Cd4S2TeSe in P1 / r²SCAN / mean electron effective mass: 0.12 m_e
CsLaZr2O6 in Amm2 / GGA-PBE / lowest optical phonon at the zone centre (negative if imaginary): -33.08 cm⁻¹
NbN in Fm-3m, external pressure of 3 GPa / GGA-PBE / density of states within about 0.2 eV of the Fermi level: 0.490 states/eV per atom / mean Fermi velocity: 8.267 10⁵ m/s
TaW in Cmmm / CHGNet 0.3.0 (machine-learned potential) / volume: 17.1 Å³/atom
NaNbO3 in P4mm / WC (remark: doubtful: it includes the strain energy of another functional's geometry) / energy relative to the Pm-3m structure: -5.67 meV/atom
γ′-Fe4C, ε_[111] = +3%, uniaxial / GGA-PBE / volume: 10.9 Å³/atom
Hf2S3Se in P3m1 / rev-vdW-DF2 / computed smallest direct gap: 1.314 eV
InH2F in P4/mmm, -1.5% uniaxial strain along [001] / PET-OMat-S (machine-learned potential) / energy relative to the unstrained cell: 2.409 meV/atom / uniaxial stress, positive in tension: -3.411 GPa
A15 Mo3Pt / GGA-PBEsol / density: 13.21 g/cm³ / mean distance to the nearest neighbour: 2.549 Å / lattice constant a: 4.952 Å / mean distance from the Pt site to its 12 nearest neighbours: 2.768 Å; vs experiment: a = 4.987 Å (diffraction)
FeSe in Cmme, biaxially strained by +2.4% in the (001) plane / DFT-LDA / volume: 18.1 Å³/atom; vs experiment: unstrained FeSe (P4/nmm): volume 19.65 Å³/atom (293 K, diffraction)
AgAu2N in P4/mmm / PET-OMat-S (machine-learned potential) / shear modulus (Hill average): 16.00 GPa / Young's modulus (Hill average): 45.14 GPa / elastic constant C11: 171.4 GPa / elastic constant C12: 77.24 GPa / elastic constant C13: 40.30 GPa / elastic constant C33: 122.1 GPa
Ba2RuNbO6 in P4/mmm, ε_[110] = +2%, uniaxial / r²SCAN / net magnetic moment: 0.12 μB/atom
Hf2ZrNbO8 in Pmm2 / rSCAN (remark: doubtful) / density of states within about 0.4 eV of the Fermi level: 0.257 states/eV per atom
NaYAsBr in P4/mmm, -3% biaxial strain in the (001) plane, other dimensions held / CHGNet 0.3.0 (machine-learned potential) / lowest optical phonon at the zone centre (negative if imaginary): 42.73 cm⁻¹
Ge3Si in P3m1, ε_[0001] = -1%, uniaxial / PET-MAD-S 1.6 (machine-learned potential) (remark: without LO-TO splitting) / highest zone-center phonon frequency: 398 cm-1
InGaAl2O6 in R3, ε_[11-20] = -3%, uniaxial / GGA-PBEsol / mean electron effective mass: 0.31 m_e